DFT results

Q: What does PBE give for a (0001) film of Fe (about 10 Å thick) (remark: doubtful)?
A: The electronic DOS in a window of about ±0.2 eV centered on the Fermi energy is 1.675 states/eV per atom.

Q: What does PET-OMat-S (machine-learned potential) give for CoNi3Pt2 (No. 12)?
A: The E_f is -0.05 eV per atom.

Task: estimate the PET-OMat-S (machine-learned potential) result for Ag_Hg (site 2 of 5) in CdHg5Te6 (No. 1) (1 in 10).
Answer: energy of substitution 0.32 eV

Q: What does LDA (VWN) give for Fe_Pt in Cr3Si-type Nb3Pt (25% Fe)?
A: The electronic DOS in a window of about ±0.4 eV centered on the Fermi energy is 0.952 states/eV per atom, the total magnetization of the cell is 0.001 Bohr magnetons and the largest atomic spin magnetic moment is 0.001 Bohr magnetons.

Task: estimate the PBEsol result for neutral Vac_C in Al2COZr4 (No. 164) (32-atom cell).
Answer: electronic DOS in a window of about ±0.4 eV centered on the Fermi energy 0.553 states/eV per atom

Q: What does r2SCAN give for P_S (site 1 of 5) in S5SeZn6 (No. 156) (20% P)?
A: The calculated energy gap between occupied and unoccupied states is 0.000 eV.

Task: estimate the PBE result for beta-GaHO2 (No. 31).
Answer: volume per atom 8.2 Å3/atom
Experiment gives GaHO2 (Pnma) a volume of 8.22 Å³/atom (293 K, diffraction).

Q: What does GFN1-xTB (tight binding) give for Sn2SiGe5 (Ima2)?
A: The volume per atom is 25.8 Å3/atom.

Task: estimate the r²SCAN+D3(BJ) result for HfSe4Ta (No. 164).
Answer: a-axis length 3.619 Å and cell parameter along the c axis 12.44 Å

Q: What does LDA give for Fe2CoNi (P4/mmm)?
A: The electronic DOS in a window of about ±0.2 eV centered on the Fermi energy is 1.256 states/eV per atom, the Fermi-surface average of vF is 2.187 10⁵ m/s, the DOS spin polarization near EF is -74.70 % and the largest atomic spin magnetic moment is 2.583 Bohr magnetons.

Q: What does PBEsol give for the (001) facet of Al2N5Sc3 (No. 71) (15.2 Å film)?
A: The CBM depth below vacuum is 2.53 eV.

Task: estimate the PBE+D3 result for the (110) facet of rock-salt HLi (14.1 Å film).
Answer: CBM depth below vacuum 1.31 eV